Computed values

Formula; Space group; Theory; Remark; Result; experiment
TiSn2O6; P312; r²SCAN; doubtful: a label or description may not fit the structure that was computed; energy relative to the P-31m order with 67% unlike pairs -52.00 meV/atom; -
C14H4F6N4; P-1; r2SCAN+D3(BJ)-ATM+SOC; -; volume 10.9 Å³/atom; volume 11.05 Å³/atom (100 K, diffraction)